Simulation summary

Sc3Ir2Ag3 [P-62m] by DFT-PBEsol -> enthalpy of formation -0.52 eV/atom
Cd3N2 [R-3c] by LAK (remark: doubtful: it includes the strain energy of another functional's geometry) -> enthalpy of formation 0.41 eV/atom [observed: Cd3N2 (Ia-3): formation enthalpy 39.8 kcal/mol (298 K)]
CaSnCd2O4 [P1] by DFT (LDA) (remark: doubtful: it includes the strain energy of another functional's geometry) -> enthalpy of formation -1.76 eV/atom
CaAlF6 [Fm-3m] by DFT (r2SCAN) -> enthalpy of formation -3.41 eV/atom
K2CaI4 [I4/mmm] by DFT (r2SCAN) -> enthalpy of formation -1.84 eV/atom
LiBa2CuP2 [P-6m2] by PET-OMat-S (machine-learned potential) -> enthalpy of formation -0.81 eV/atom
Pd2Si [Fm-3m] by RPA@r2SCAN (remark: doubtful: it includes the strain energy of another functional's geometry) -> enthalpy of formation -0.55 eV/atom [observed: Pd2Si (P-62m): formation enthalpy -240 kJ/mol, or -0.828 eV/atom (298 K)]
Mg3SSe2 [P3m1] by DFT (r2SCAN) -> enthalpy of formation -1.52 eV/atom
Zn5Se4Te [I4/mmm] by DFT-PBEsol -> enthalpy of formation -0.34 eV/atom
SnSTe [P2/m] by rVV10 -> enthalpy of formation -0.25 eV/atom
W2MoCrN4 [P-6] by DFT (r2SCAN) (remark: doubtful) -> enthalpy of formation -0.36 eV/atom
Mg6S5Se [C2/m] by hybrid DFT (HSE06) -> enthalpy of formation -1.53 eV/atom
In3Ga3AsP5 [Pm] by PET-MAD-S 1.6 (machine-learned potential) -> enthalpy of formation -0.33 eV/atom
K3Ag3As2 [R-3m] by SCAN (remark: doubtful: it includes the strain energy of another functional's geometry) -> enthalpy of formation -0.44 eV/atom
MoAu3 [I4/mmm] by AM05 (remark: doubtful: it includes the strain energy of another functional's geometry) -> enthalpy of formation 0.35 eV/atom
cabriite (Pd2CuSn) by DFT (LDA) (remark: doubtful: it includes the strain energy of another functional's geometry) -> enthalpy of formation -0.34 eV/atom
SrCa2CuSi2O8 [P-3m1] by BLYP (remark: doubtful: it includes the strain energy of another functional's geometry) -> enthalpy of formation -2.74 eV/atom
YScGa2O6 [P-3] by DFT-PBEsol -> enthalpy of formation -2.84 eV/atom
WNi7 [P-6m2] by DFT (r2SCAN) -> enthalpy of formation 0.04 eV/atom
B2 TiAl [Pm-3m] by DFT (r2SCAN) -> enthalpy of formation -0.31 eV/atom [observed: TiAl (P4/mmm): formation enthalpy -70.2 kJ/mol, or -0.3638 eV/atom]
Sc4CoAu2Ga [R-3m] by r2SCAN+rVV10 -> enthalpy of formation -0.63 eV/atom
YTaGe [P4/nmm] by BEEF-vdW -> enthalpy of formation -0.57 eV/atom
CSe2 [P42/mnm] by rVV10 -> enthalpy of formation 0.69 eV/atom
Ag2ZnGeTe4 [I-42m] by DFT (r2SCAN) -> enthalpy of formation -0.19 eV/atom
SnPt3S8 [P-3m1] by r2SCAN-L (remark: doubtful: it includes the strain energy of another functional's geometry) -> enthalpy of formation -0.44 eV/atom
Mg3HfRh8 [P3m1] by hybrid DFT (HSE06) (remark: doubtful: it includes the strain energy of another functional's geometry) -> enthalpy of formation -0.50 eV/atom
Ga4P3Bi [I-42m] by hybrid DFT (HSE06) -> enthalpy of formation -0.32 eV/atom
Ba2Pd6SiAs [R-3m] by PET-OMat-S (machine-learned potential) -> enthalpy of formation -0.68 eV/atom
Au6In2Sb [C2/m] by hybrid DFT (HSE06) -> enthalpy of formation -0.07 eV/atom
MnFe4Pt3Co4 [Pmmm] by MACE-MPA-0 (machine-learned potential) -> enthalpy of formation -0.11 eV/atom
Ba2Cu2STeF2 [P4mm] by hybrid DFT (HSE06) -> enthalpy of formation -2.18 eV/atom
Zr4Co2NiZn [R-3m] by SevenNet-l3i5 (machine-learned potential) -> enthalpy of formation -0.27 eV/atom